DFT results

crystal	symmetry	system	theory	remark	result	experiment
SnSi3	P3m1	-	evGW@r2SCAN	-	computed minimum vertical band gap 0.850 eV	-
Cd2GeSiAs4	I-42m	-	PBEsol	without LO-TO splitting	highest Γ-point phonon frequency 373 cm^-1	-
SrPt3In2	P6/mmm	-	rev-vdW-DF2	-	formation energy per atom -0.6 eV per atom	-
B2PAs	P-4m2	under biaxial strain of -1.5% in the (100) plane	PBEsol	-	volume per atom 12 Å3/atom	-
CsScMnCl6	P312	-	LDA	doubtful: it includes the strain energy of another functional's geometry	formation energy per atom -2.0 eV per atom	-
Ir2InSn	P4/mmm	-	HSE06	-	density of states within about 0.2 eV of the Fermi energy 0.210 states/eV per atom; G_VRH 62.19 GPa; aggregate Young's modulus Y (VRH) 169.5 GPa; elastic stiffness constant C11 273.4 GPa; elastic stiffness constant C12 171.2 GPa; elastic stiffness constant C13 162.1 GPa	-
LuGa2AlO6	R-3	-	DSH	-	computed band gap E_g 6.7 eV	-
CsRbSrSe2O8	R3m	-	r2SCAN	-	average electron effective mass 0.51 m₀	-
Zr2CoSi2	C2/m	-2% uniaxial strain along [100]	r2SCAN	-	density of states within about 0.2 eV of the Fermi energy 0.649 states/eV per atom; energy relative to the unstrained structure 4.413 meV atom⁻¹; σ_uniaxial (tensile > 0) -4.625 GPa	-
TaV3Mo4	Pmmm	-	r2SCAN+SOC	-	density of states within about 0.2 eV of the Fermi energy 0.723 states/eV per atom	-
SrZn5	P6/mmm	-	vdW-DF2	-	formation energy per atom -0.2 eV per atom	-
GaAl3Sb4	R3m	-	HSE06	-	computed band gap E_g 1.3 eV	-
TiAg2	P4/nmm	-	LDA	-	B_0 139 GPa	-
GaAl3N2P2	P3m1	-	PBEsol	-	formation energy per atom -0.5 eV per atom	-
Cu2NiSiO4	P2/m	-1.6% [001] uniaxial strain	AM05+U	-	largest local spin magnetic moment μ_spin 1.741 μ_B; energy relative to the unstrained structure 1.900 meV atom⁻¹; σ_uniaxial (tensile > 0) -3.546 GPa	-
MgSiO3 post-perovskite	Cmcm	-	PET-OMAD-S (machine-learned potential)	-	G_VRH 119.9 GPa; aggregate Young's modulus Y (VRH) 302.2 GPa; isotropic Poisson ratio (VRH) 0.261; polycrystalline P-wave velocity 9.537 km s⁻¹; aggregate shear-wave velocity V_S 5.426 km s⁻¹; Debye temperature (elastic) 890.9 K	MgSiO3 (Pnma): transverse speed of sound 6.49 km/s (polycrystal, Brillouin scattering); MgSiO3 (bridgmanite, Pnma): shear modulus 184.2 GPa, longitudinal speed of sound 10.94 km/s; MgSiO3 (enstatite, Pbca): Debye temperature 734 K (298 K, from elastic constants); MgSiO3 (orthorhombic): Poisson's ratio 0.216 (single crystal, 298 K, Hill average from single-crystal elastic constants, Brillouin scattering); MgSiO3 (phase not stated): Young's modulus 90 GPa (ceramic)
Hf2PtSe3STe2	Cm	-	r2SCAN+D3(BJ)	-	average electron effective mass 1.69 m₀	-
VNbC2	Pmm2	-	RPA@r2SCAN	-	formation energy per atom -0.1 eV per atom	-
Ti3Mo2Si2C7	R3m	under biaxial strain of -2.25% in the (0001) plane	r2SCAN	-	a-axis length 3.145 angstrom; c-axis lattice parameter 58.26 angstrom; crystal density 4.748 g/cm³; mean NN distance 1.951 angstrom; minimum distance from Ti to its nearest neighbors 1.982 angstrom; d_max from Ti to its first coordination shell 2.105 angstrom	-
cinnabar-type HgO	-	+2.4% [0001] uniaxial strain	r2SCAN+D3(BJ)	-	volume per atom 16 Å3/atom	unstrained HgO (Imm2): volume 16.13 Å³/atom (diffraction)
NbTi5C6	P-3m1	-	r2SCAN	-	crystal density 5.414 g/cm³; mean NN distance 2.171 angstrom; a-axis length 3.083 angstrom; c-axis lattice parameter 15.07 angstrom; mean distance d_avg of the 6 nearest atoms from the Nb site 2.207 angstrom	-
Y2CdCu3	P4mm	-	PET-OMat-S (machine-learned potential)	-	B_0 71 GPa	-
TaGaSeCl4	C2	-1% [100] uniaxial strain	rVV10	-	energy relative to the unstrained structure 0.178 meV atom⁻¹; σ_uniaxial (tensile > 0) -0.210 GPa	-
MgZnTl2F6	Fm-3m	-	PBEsol	-	static dielectric constant κ 18	-